DFT results

r2SCAN predicts that Cu2HfTeSe2 (C2/m) has a formation energy per atom of -0.77 eV/atom.
r2SCAN gives LiPb2PdO6 (P2_1/c) a formation energy per atom of -1.04 eV/atom.
r2SCAN predicts that WMn4Ir (F-43m) has a formation energy per atom of 0.05 eV/atom.
r2SCAN gives BaCuIn2 (Cmcm) a formation energy per atom of -0.40 eV/atom.
r2SCAN predicts that ScPtZn3 (P2_1/m) has a formation energy per atom of -0.60 eV/atom.
r2SCAN+rVV10 gives Ba2RhAg (R3m) a formation energy per atom of -0.15 eV/atom.
r2SCAN predicts that RhP3O9 (P-1) has a formation energy per atom of -2.01 eV/atom.
r2SCAN gives Li8NpSe6 (R-3) a formation energy per atom of -1.48 eV/atom.
r2SCAN+rVV10 gives C10H9Cl2NO3 (P-1) a formation energy per atom of -0.14 eV/atom.
r2SCAN predicts that Mg2Al (P-62m) has a formation energy per atom of 0.01 eV/atom.
r2SCAN predicts that Ca2Ag2Au3 (C2/m) has a formation energy per atom of -0.55 eV/atom.
r2SCAN predicts that CrRhIr6 (P4/mmm) has a formation energy per atom of -0.12 eV/atom.
In experiments on AuCl (I41/amd), the formation enthalpy is -35 kJ/mol (298 K, thermochemical tables). r2SCAN+rVV10 predicts that AuCl (P4_2/ncm) has a formation energy per atom of -0.30 eV/atom.
r2SCAN predicts that Zr2PtGe (P2_1/m) has a formation energy per atom of -1.01 eV/atom.
r2SCAN+rVV10 predicts that Fr2ReI6 (Fm-3m) has a formation energy per atom of -0.88 eV/atom.
r2SCAN+U+rVV10 predicts that CsZnVCl6 (C2) has a formation energy per atom of -1.63 eV/atom.
r2SCAN gives AcNbO4 (I41/a) a formation energy per atom of -3.42 eV/atom.
r2SCAN predicts that CrNi12Ga3 (P4/mmm) has a formation energy per atom of -0.21 eV/atom.
r2SCAN gives Nd2SiO4Se (Pbcm) a formation energy per atom of -3.28 eV/atom.
r2SCAN+rVV10 gives K2ReS4 (P2_1/m) a formation energy per atom of -0.91 eV/atom.
r2SCAN gives NiSn2 (Cmce) a formation energy per atom of -0.09 eV/atom.
r2SCAN gives VMo5 (Cmmm) a formation energy per atom of -0.07 eV/atom.
r2SCAN gives Mg6PdGa (I4/mmm) a formation energy per atom of -0.22 eV/atom.
r2SCAN+rVV10 predicts that DyAcPdTe3 (P2_1/m) has a formation energy per atom of -1.52 eV/atom.
r2SCAN predicts that Mg4Ir2InSn (P-6m2) has a formation energy per atom of -0.40 eV/atom.
r2SCAN gives monoclinic K3Co(CN)6 a formation energy per atom of -0.23 eV/atom.
r2SCAN gives AcCuTh2N4 (Cmcm) a formation energy per atom of -1.42 eV/atom.
r2SCAN predicts that ScCo3Zn9 (C2/m) has a formation energy per atom of -0.14 eV/atom.
r2SCAN gives Ir2GaB (Cmcm) a formation energy per atom of -0.33 eV/atom.
r2SCAN+rVV10 predicts that La6SnAs2Te3 (C2/m) has a formation energy per atom of -1.74 eV/atom.
r2SCAN+U gives RbMn(SO4)2 (C2/m) a formation energy per atom of -1.84 eV/atom.
r2SCAN gives WRu2Pt (P4/mmm) a formation energy per atom of -0.18 eV/atom.